We ran r2SCAN+rVV10 on La5Pt2O12 in C2/m and found that its volume is 15 Å³ per atom.
We ran DFT-PBEsol on V4Cr5 in I4/mmm and found that its volume is 12 Å³ per atom.
When UCCl in C2/m is calculated with r2SCAN+rVV10, the volume is 20 Å³ per atom.
We ran DD-RSH-CAM with spin-orbit coupling on MgZn4Se5 in P3m1 and found that its calculated band gap is 3.1 eV.
We ran DFT-r2SCAN on the (104) MnFe3Al4 surface in P4/mmm and found that its surface energy is 1.6 J/m².
When a N interstitial (N_i) in Th4Pd15Zn in P4/mmm is calculated with DFT-r2SCAN, the binding energy of one added N atom is -1.53 eV, the volume that one added N atom takes up is 11.4 Å³ and the change of the cell's net moment with one N atom added is 0.00 μB.
When NdZr15O32 in P1 is calculated with PBE0 (remark: 4f moments left out; the magnetic order is undecided), the magnetic moment is 0.0 μB per atom.
We ran derived from HSE06, and from the study of doping limits (r2SCAN, against HSE06's band edges) on Ca3In2Ge3O12 in Ia-3d and found that its span between the two doping limits is 3.47 eV.
As measured, AgGa0.5In0.5Te2 (alloy, I-42d) has a band gap of 1.16 eV (film, 295 K, optical absorption edge) and a band gap of 1.12 eV (film, 295 K, optical absorption edge). We ran DFT-HSE06 on Ag2InGaTe4 in I-4 and found that its calculated least direct gap is 1.13 eV and its calculated band gap with spin-orbit coupling is 0.90 eV.
We ran the study of a defect (r2SCAN, against HSE06's band edges, with one trapped carrier's self-interaction removed) on Ga on Zr's site in MgZrO3 in R3c and found that its defect's formation energy in mid-gap, under the growth that favours it is 0.39 eV.
We ran DFT-r2SCAN on LiCo4O8 in R-3m and found that its volume is 10 Å³ per atom.
We ran GW (G0W0@r2SCAN) on Sr2Hf3O8 in C2/m (start: r²SCAN) and found that its calculated band gap is 6.8 eV.
When ZnMn2Te4 in Fd-3m is calculated with DFT-r2SCAN, the density is 5.94 g/cm³, the energy above competing phases is 45 meV/atom, the cohesive energy is 2.89 eV/atom and the states at Fermi level is 0.38 per eV per atom.
We ran DFT-r2SCAN on Zr5Sn2C3 in R-3m and found that its volume is 17 Å³ per atom.
We ran DFT-r2SCAN on W4Mo in I4/m and found that its formation energy is 0.0 eV per atom.
We ran r2SCAN with independent particles and HSE06's gap, at 589 nm on Sr3Ga2N4 in Pnna (gap: HSE06, wavelength: 589, thickness: 500) and found that its refractive index at 589 nm, if that lies below the direct gap is 2.41 and its birefringence at 589 nm, if that lies below the direct gap is 0.081.
We ran the study of adsorption in HSE06+D4 (starting from r2SCAN+rVV10's structures) on the (011) NaErP2S6 surface in P-1 and found that its adsorption energy of CO by HSE06+D4 is -0.55 eV.
We ran the study of a defect (r2SCAN, along one configuration coordinate) on a Ni-on-Cu substitution (Ni_Cu) in Cu3VS4 in P-43m and found that its room-temperature width of the acceptor's emission band is 0.13 eV.
We ran DFT-r2SCAN on Hf3MnFe8 in R3m and found that its bulk modulus is 154 GPa.
When the (010) La3Sn4 surface in Cmcm is calculated with RPBE, the adsorption energy of H by RPBE is -0.05 eV, the adsorption energy of OH by RPBE is -1.40 eV and the adsorption energy of H less that of OH by RPBE is 1.35 eV.
Experimentally, Ti (P63/mmc) has a mean surface energy of 1.7 J/m². When the (10-10) alpha-Ti surface is calculated with DFT-r2SCAN, the surface energy is 2.2 J/m².
When MgSn7(SCN)8F8 in Cm is calculated with HSE06+D3, the calculated band gap is 3.7 eV.
In experiments on Cd0.8Zn0.2Te (alloy, F-43m), the optical gap is 1.57 eV (300 K, transmission cut-on energy, optical transmission). We ran DFT-r2SCAN on Cd4ZnTe5 in I-4 and found that its calculated band gap is 1.2 eV.
Measurements on ZrTiO4 (alloy, Pbcn) find a band gap of 3.65 eV (diffuse reflectance at room temperature). When ZrTiO4 in P21212 is calculated with DFT-HSE06, the calculated least direct gap is 4.35 eV.